Simulation summary

Compound	Space group	System	expt.	Functional	Remark	Result
NiO (nickel oxide)	#225	Au_Ni defect, 3.7% Au doping	-	r²SCAN+rVV10	not the ground state	total spin moment per cell 51 μB; largest local spin magnetic moment μ_spin 1.702 μB
AlBa₃Sb₂SO₈	#8	mid pair	-	HSEsol	-	density of electronic states g(E) within roughly 0.4 eV on either side of the Fermi level 0.075 states/eV per atom
Au₃Na₂KAs₂	#166	-	-	LDA	-	cell volume per atom 22 Å^3/atom
Ag9Zn2Ga	P4/mmm	neutral Zn-on-Ag antisite (site 4 of 4), 24-atom cell	-	PBEsol	-	density of electronic states g(E) within roughly 0.4 eV on either side of the Fermi level 0.286 states/eV per atom
In₃PdRh₂Zr₃	#189	-	-	r2SCAN	-	density of electronic states g(E) within roughly 0.4 eV on either side of the Fermi level 0.477 states/eV per atom
NiMg₂Si	#194	(112̄0) surface plane, 6.1 Å thick film	-	HSE06	-	WF 4.0 eV
Fe₄La₃CaO₁₂	#6	neutral V_O defect (site 5 of 8), cell size N_atoms = 40	-	PBEsol	-	density of electronic states g(E) within roughly 0.4 eV on either side of the Fermi level 0.441 states/eV per atom; spin polarization P close to the Fermi level -62.62 %; total spin moment per cell 25.23 μB; largest local spin magnetic moment μ_spin 3.131 μB
wurtzite zinc telluride	#186	Fe_Zn defect, 12.5% Fe doping	ZnTe (P63mc): band gap 2.3 eV (nanostructure, micro-photoluminescence of single nanowires at room temperature)	r²SCAN+rVV10	-	calculated max. energy gap near EF 0.633 eV; calculated highest occupied to lowest unoccupied eigenvalue gap 0.633 eV
Ni2AlSi2Ge	P21	-	-	LDA	doubtful: it includes the strain energy of another functional's geometry	mixing enthalpy with respect to C2221 Ni₂AlGe₃ and C2221 Ni₂AlSi₃ 3.364 meV atom⁻¹
PtSi₃P₂	#1	-	-	r2SCAN	-	calculated max. energy gap near EF 0.708 eV; calculated highest occupied to lowest unoccupied eigenvalue gap 0.708 eV
Zn₂PdHf	#216	neutral V_Zn defect (next to 4 Pd and 4 Zn), 32-site supercell, all Δμ = 0 relative to the elemental phases	-	AM05	doubtful: it includes the strain energy of another functional's geometry	E_form 2.9 eV
Hg₂CdTe₃	#25	Se_Te defect (site 2 of 4), site fraction 1/12	-	SCAN+rVV10	-	calculated highest occupied to lowest unoccupied eigenvalue gap 0.000 eV